DFT results

Mg3Se2Te [Imm2]
functional: DFT (r2SCAN)
mean atomic volume: 28.6 Å³ per atom

TiSi5C6 [P3m1]
functional: DFT (LDA)
mean atomic volume: 10.6 Å³ per atom

CdZn2S2Te [Imm2]
functional: DFT (r2SCAN)
mean atomic volume: 24.2 Å³ per atom

B1 InP
functional: DFT (r2SCAN)
mean atomic volume: 20.7 Å³ per atom
measured: InP (F-43m): volume = 25.41 Å³/atom (diffraction)

TiAgAu [I4mm]
functional: hybrid DFT (HSE06)
mean atomic volume: 17.1 Å³ per atom

TaMnIrNi [Pmmm]
functional: MACE-MPA-0 (machine-learned potential)
mean atomic volume: 13.9 Å³ per atom

ZrPd2O6 [P-31m], uniaxial [1-100] strain of -0.5%
functional: DFT (r2SCAN)
mean atomic volume: 11.3 Å³ per atom

Mg7Se6Te [R3m]
functional: hybrid DFT (HSE06)
mean atomic volume: 27.4 Å³ per atom

Mn2FePb [F-43m]
functional: r2SCAN+rVV10
remark: not the ground state
mean atomic volume: 16.1 Å³ per atom

VGeSb [I4mm]
functional: DFT-PBEsol
mean atomic volume: 16.8 Å³ per atom

TaNb2SiC4 [P3m1]
functional: hybrid DFT (HSE06)
mean atomic volume: 13.1 Å³ per atom

TaMo6 [R-3m], -2% biaxial strain in the (0001) plane
functional: r2SCAN+SOC
mean atomic volume: 15.6 Å³ per atom

Mo3Rh5 [Amm2]
functional: rVV10
mean atomic volume: 14.9 Å³ per atom

In7N3Sb4 [R3], P = 6 GPa
functional: r2SCAN-L
mean atomic volume: 23.0 Å³ per atom

ZrNb2Al2 [P4/mbm]
functional: vdW-DF2
mean atomic volume: 19.0 Å³ per atom

InFeB2O6 [R-3], uniaxial [11-20] strain of -2%
functional: DFT (r2SCAN)
remark: not the ground state
mean atomic volume: 9.7 Å³ per atom